With r²SCAN, we obtain for HgF2 [Fm-3m] a V/N of 14 Å³/atom. As measured, HgF2 (Fm-3m) has a volume of 14.17 Å³/atom (diffraction).